When GaAuZr (F4̄3m) is calculated with r²SCAN (remark: without LO-TO splitting), the highest phonon wavenumber at q = 0 (without LO–TO splitting) is 195 cm⁻¹. We ran GGA-PBEsol on Ti3MoN2 (Imm2) and found that its ρ(300 K) is 64 μΩ-cm. We ran BLYP on SrCoO6I (P312) and found that its hole eff. mass (directional harmonic avg.) is 3.285 m_0, its shear modulus (VRH average) is 43.83 GPa, its E_VRH is 112.1 GPa, its elastic constant C11 is 184.6 GPa and its elastic constant C12 is 74.55 GPa. When AlGa₂As₃ (I4̄m2) is calculated with r²SCAN, the min. optical phonon freq. at Γ (imag. as negative) is 74.10 cm⁻¹, the lattice thermal conductivity (κxx + κyy + κzz)/3 at 300 K is 36.23 W/m-K, the basal-plane (⊥ c) lattice thermal conductivity at T = 300 K is 39.40 W/m-K and the directionally averaged lattice thermal conductivity at 300 K without isotope scattering is 36.88 W/m-K. We ran SevenNet-0 (machine-learned potential) on PtPdSr₂O₆ (P312) and found that its E_f is -1.5 eV/atom. We ran PBEsol+DMFT on AgPdSc₂ (P4/mmm) and found that its highest long-lived on-site d-electron moment in the paramagnetic (PM) phase is 0.017 μB, its instantaneous d-shell moment (maximum over sites) is 0.746 μB and its quasiparticle mass enhancement is 1.003. When InMg₂ (Pmmn) is calculated with DFT-LDA, the E_f is -0.1 eV/atom. When Ti2HfZn (I4/mmm) is calculated with GGA-PBEsol, the density of states within about 0.2 eV of the Fermi energy is 0.854 states/eV per atom, the avg. Fermi velocity vF is 2.232 10⁵ m/s, the shear modulus (VRH average) is 51.13 GPa, the E_VRH is 133.6 GPa, the elastic constant C11 is 163.4 GPa and the elastic constant C12 is 116.8 GPa. When BiFe₂SbO₈ (Immm) (+2.4% [100] uniaxial strain) is calculated with DFT-LDA, the density of states within about 0.4 eV of the Fermi energy is 0.429 states/eV per atom and the largest on-site spin moment is 3.636 μB. When palladium (Pd) (-0.8% [111] uniaxial strain) is calculated with rSCAN, the density of states within about 0.2 eV of the Fermi energy is 2.150 states/eV per atom, the avg. Fermi velocity vF is 2.942 10⁵ m/s, the orientationally averaged unscreened plasma frequency is 7.359 eV, the intraband plasma energy for polarisation parallel to the basal plane is 7.280 eV, the ħω_p,c is 7.513 eV and the bulk resistivity × MFP, directional mean is 4.422 10⁻¹⁶ Ω m². In experiments on unstrained Pd (Fm-3m), the plasma energy is 5.67 eV (from infrared Drude fit, optical), the plasma energy is 5.46 eV (Drude fit by eye to infrared optical constants) and the plasma energy is 6.5 eV (crystalline, Drude range up to 0.16 eV, damping 0.16 eV, optical). We ran PBEsol+DMFT on PdAu (Pmmn) (using the AuCu cell parameters) and found that its highest long-lived on-site d-electron moment in the paramagnetic (PM) phase is 0.048 μB, its instantaneous d-shell moment (maximum over sites) is 0.650 μB and its quasiparticle mass enhancement is 1.070. When chalcopyrite copper aluminum diselenide is calculated with DFT-LDA, the mean atomic volume is 21 Å^3/atom. When CuAlSe2 (I-42d) is measured, the volume is 21.54 Å³/atom (diffraction). We ran r2SCAN+rVV10 on Ni₃Ta (Pm3̄n) and found that its density of states within about 0.2 eV of the Fermi energy is 0.874 states/eV per atom. When BeCuInSe3 (Cm) is calculated with r²SCAN, the density is 5.365 g/cm³, the mean nearest-neighbour (NN) spacing is 2.326 Å, the unit-cell parameter a is 13.07 Å, the unit-cell edge length b is 3.951 Å, the c is 5.626 Å and the conventional unit-cell parameter β is 115.3 degrees. We ran GGA-PBEsol on Ta₃VCN₃ (P3m1) and found that its B0 is 339 GPa. We ran TASK on NaLi3TiS4 (P-43m) and found that its hole eff. mass (directional harmonic avg.) is 1.998 m_0. We ran r²SCAN on Al₆As₅Sb (P3m1) (-1.5% (0001) biaxial strain) and found that its unit-cell parameter a is 4.011 Å, its c is 20.13 Å, its density is 3.897 g/cm³, its mean nearest-neighbour (NN) spacing is 2.464 Å, its minimum first-shell distance around Al is 2.451 Å and its maximum first-shell Al–neighbour separation r_max is 2.653 Å. We ran DD-PBE0 on SnCdPb₂Se₄ (R3m) (+1.6% [0001] uniaxial strain) and found that its calculated band gap Eg is 0.6 eV. When Al3PAs2 (I-4m2) is calculated with GFN1-xTB (tight binding), the shear modulus (VRH average) is 31.25 GPa, the E_VRH is 81.33 GPa, the elastic constant C11 is 118.0 GPa, the elastic constant C12 is 32.13 GPa, the elastic constant C13 is 54.63 GPa and the elastic constant C33 is 95.26 GPa. We ran HSE on GaPt₆Sb (Fm3̄m) and found that its min. optical phonon freq. at Γ (imag. as negative) is -53.07 cm⁻¹. We ran r²SCAN on InGaAl4P2As4 (Cm) (remark: without LO-TO splitting) and found that its highest phonon wavenumber at q = 0 (without LO–TO splitting) is 434 cm⁻¹. We ran r²SCAN on Al₂Ga₂P₃As (R3m) (remark: without LO-TO splitting) and found that its highest phonon wavenumber at q = 0 (without LO–TO splitting) is 461 cm⁻¹. We ran HSE on Zn₂Sn₂Se₃Te (Cm) and found that its calculated band gap Eg is 0.9 eV. When BiSb₃S₄Br₄ (P1) is calculated with DFT-LDA (remark: doubtful: it includes the strain energy of another functional's geometry), the ΔE_mix vs. C2/m SbSBr and C2/m BiSBr is -1.261 meV/atom. We ran HSE on Pt₂HfB₂ (I4/mmm) and found that its mean atomic volume is 12 Å^3/atom. When rock-salt cadmium sulfide (Fm3̄m) (-1% (110) biaxial strain) is calculated with GGA-PBEsol, the E_strain is 2.011 meV/atom and the average in-plane stress (σxx + σyy)/2 (tensile > 0) is -1.435 GPa. When Cs2CdO2 (I4/mmm) is calculated with mBEEF, the mean atomic volume is 30 Å^3/atom. We ran HSE on LuKSe₂ (P3̄m1) and found that its calculated band gap Eg is 3.0 eV. We ran SCAN on La2Cu2GeSn (P3m1) (on the lattice of Y2Cu2GeSn) and found that its density of states within about 0.2 eV of the Fermi energy is 0.163 states/eV per atom. We ran DFT-LDA on YLaO₂BrI (Imm2) and found that its E_f is -3.3 eV/atom. When Mg3Cd3Zn4Sn2 (I4/mmm) is calculated with r²SCAN (remark: doubtful: the cell and its end members may not have kept one structure), the ΔE_mix vs. P4/mmm Mg₃Zn₂Sn and P4/mmm Cd₃Zn₂Sn is -9.383 meV/atom. We ran EV93 on zircon lutetium orthovanadate and found that its calculated smallest direct gap is 3.142 eV. When it is measured, the band gap is 3.79 eV (normal-incidence reflectance maximum).